Simulation summary

Within r²SCAN, K3NaFeCl6 (R-3m) is found to have a volume per atom of 28.8 Å³ per atom. Measurements on K3NaFeCl6 (R-3c) find a volume of 26.28 Å³/atom (diffraction).

Within GFN1-xTB (tight binding), SnSiGe2 (R3m, No. 160) (+2.4% isotropic strain within the (0001) plane) is found to have a volume per atom of 26.1 Å³ per atom.

Within WC, B2 RuSc (Pm-3m, No. 221) is found to have a volume per atom of 15.9 Å³ per atom. In experiments on RuSc (Pm-3m), the volume is 16.43 Å³/atom (diffraction).

CoSc2SiN4 (P-6m2, No. 187) was studied in PET-OMat-S (machine-learned potential), where its volume per atom equals 11.5 Å³ per atom.

Within GFN1-xTB (tight binding), SiGe (Cm, No. 8) (+3% isotropic strain within the (001) plane) is found to have a volume per atom of 24.1 Å³ per atom.

Within PET-OMat-S+D3(BJ) (machine-learned potential), AlInSe3 (R-3c, No. 167) (at a pressure of 8 GPa) is found to have a volume per atom of 20.4 Å³ per atom.

Cd3BiNAs2 (P-6m2) (at 1.5 GPa) was studied in CHGNet 0.3.0 (machine-learned potential), where its volume per atom equals 26.4 Å³ per atom.

Within PET-MAD-S 1.6 (machine-learned potential), SnO2 (P3221) is found to have a volume per atom of 16.8 Å³ per atom. As measured, SnO2 (P42/mnm) has a volume of 11.92 Å³/atom (diffraction).

Within RPBE, Sc2O2Se (I4/mmm, No. 139) is found to have a volume per atom of 15.4 Å³ per atom.

Ta3CN2 (Pmm2, No. 25) was studied in PET-OMAD-S (machine-learned potential), where its volume per atom equals 11.5 Å³ per atom.

Within rigid-ion Morse (force field), Sn2GeSiO8 (I-4, No. 82) is found to have a volume per atom of 10.5 Å³ per atom.

Li2MnN2 (P-3m1) was studied in AM05, where its volume per atom equals 8.3 Å³ per atom.

Within rigid-ion Morse (force field), Ti2Mg3O7 (Cmc21, No. 36) (+2.4% isotropic strain within the (001) plane) is found to have a volume per atom of 10.6 Å³ per atom.

Within PBEsol, AcN (P63mc, No. 186) is found to have a volume per atom of 24.2 Å³ per atom.

Within PBE, HfGeSi (Fdd2, No. 43) (at a pressure of 1.5 GPa) is found to have a volume per atom of 16.9 Å³ per atom.

Within PET-OMat-S+D3(BJ) (machine-learned potential), Ag3AsSe3 (R3c, No. 161) is found to have a volume per atom of 22.1 Å³ per atom. When it is measured, the volume is 23.06 Å³/atom (diffraction).